Computed values

We ran DFT (PBEsol) on the point defect Mg_Al in CuPt-ordered Ga0.5Al0.5As (1 in 7) and found that its energy of substitution is 0.8 eV.
We ran r2SCAN meta-GGA on a (1 0 0)-oriented surface of ordered Si0.5Ge0.5 (Pmma, #51) (9.8 Å film, hydrogen-capped) and found that its electron affinity χ is 3.4 eV.
When Li21Al2Ga12 (P-1, #2) (close pair) is calculated with DFT (PBEsol), the d_min(Al–Al) is 2.698 angstrom.
When a (1 1 0)-oriented surface of C11b TaNi2 (6.7 Å film) is calculated with DFT (PBE), the average distance from each atom to its closest neighbor is 2.521 angstrom, the film thickness measured between the outermost atomic centers is 4.446 angstrom and the minimum interatomic distance is 2.504 angstrom.
When a (0001)-oriented surface of ε-Lu2S3 (12.0 Å film) is calculated with DFT (PBE), the electron affinity χ is 4.9 eV.
When a (10-10)-oriented surface of WMo2 (P-3m1, #164) (7.6 Å film) is calculated with EAM (force field), the specific surface energy is 2.6 J/m^2.
We ran revPBE on a sheet of ZrTiSe4 and found that its calculated VBM–CBM gap is 0.0 eV.
Measurements on NbAs2 (C2/m) find a band gap of 0 eV (a metal, no gap). When NbAs2 (C2/m, #12) is calculated with AM05, the calculated VBM–CBM gap is 0.0 eV.
When ordered Cd0.5Hg0.5I2 (P-4m2, #115) is calculated with PBE+D3, the Voigt–Reuss–Hill shear modulus is 5.33 GPa, the VRH Young's modulus is 14.17 GPa, the c11 is 31.57 GPa and the c12 is 3.64 GPa.
We ran DFT (PBE) on a neutral Ge-on-Sn antisite in Si2GeSn (P-4m2) (32-atom cell) and found that its calculated occupied-unoccupied gap is 0.137 eV.
In experiments on Al (phase not stated), the work function is 4.28 eV (electrode, literature value used for barrier calculation). When a (0001)-oriented surface of dhcp Al (4.7 Å film) is calculated with DFT-LDA, the electron work function is 4.6 eV.
We ran DFT-LDA on the point defect Ti_Sb (site 2 of 3) in a sheet of ScSb3Se2Te4 (1 in 6) and found that its net spin magnetization integrated over the cell is 0.922 Bohr magnetons and its highest spin magnetic moment among all atomic sites is 0.582 Bohr magnetons.
Measurements on Ga (Cmce) find a mean surface energy of 0.767 J/m² (283 to 293 K). When a (0 1 0)-oriented surface of alpha-Ga (15.5 Å film) is calculated with PET-OMAD-S (machine-learned potential), the specific surface energy is 0.9 J/m^2.
When ordered PtGe0.5Si0.5 (Pmn21, #31) is calculated with PBEsol+SOC, the average DOS within approximately ±0.2 eV of the Fermi level is 0.252 states/eV per atom.
When a (0 0 1)-oriented surface of ZnP2O6 (C2/c, #15) (7.1 Å film) is calculated with DFT (PBE), the electron affinity χ is 4.9 eV.
When In2AlGaO6 (R3) is calculated with DFT-LDA (remark: doubtful: it includes the strain energy of another functional's geometry), the ΔE_mix vs. R3 InAlO3 and R3 InGaO3 is 13.92 meV atom⁻¹.
When the point defect Zn_i^0 in sphalerite (ZnS) (32-atom cell) is calculated with DFT-LDA, the largest atomic shift in the host crystal is 0.234 angstrom.
We ran DFT (PBE) on a free-standing 2D crystal of SnBiSbTe4 and found that its ionization energy is 5.1 eV.
Measurements on Ba0.5Sr0.5TiO3 (alloy, Pm-3m) find a band gap of 3.46 eV (film, optical absorption edge). We ran B3LYP on ordered Ba0.5Sr0.5TiO3 (P4/mmm, #123) and found that its calculated VBM–CBM gap is 3.5 eV.
We ran DFT (PBE) on the point defect Mo_Zr in ordered Hf0.5Zr0.5C (R-3m, #166) (under +1% of biaxial strain in the (0001) plane ({111} on the underlying cubic axes), 1 in 8) and found that its energy of substitution is 2.0 eV.
When SnSiGeN4 (Pm, #6) is calculated with PET-MAD-S 1.6 (machine-learned potential), the formation energy per atom is -0.3 eV atom⁻¹.
When a (0 1 0)-oriented surface of ordered WGe0.5Si1.5 (Amm2, #38) (4.6 Å film) is calculated with DFT (PBEsol) (remark: doubtful), the average DOS within approximately ±0.2 eV of the Fermi level is 0.786 states/eV per atom.
Experimentally, ZrSiO4 (I41/amd) has a band gap of 7.1 eV (estimate from synchrotron-excited luminescence spectra). We ran DFT (PBE) on scheelite-type ZrSiO4 and found that its calculated largest energy gap near the Fermi level is 4.220 eV and its calculated occupied-unoccupied gap is 4.220 eV.
We ran DFT (PBEsol) on a (0 0 1)-oriented surface of Si-I (21.7 Å film, hydrogen-capped) and found that its ionization energy is 4.8 eV.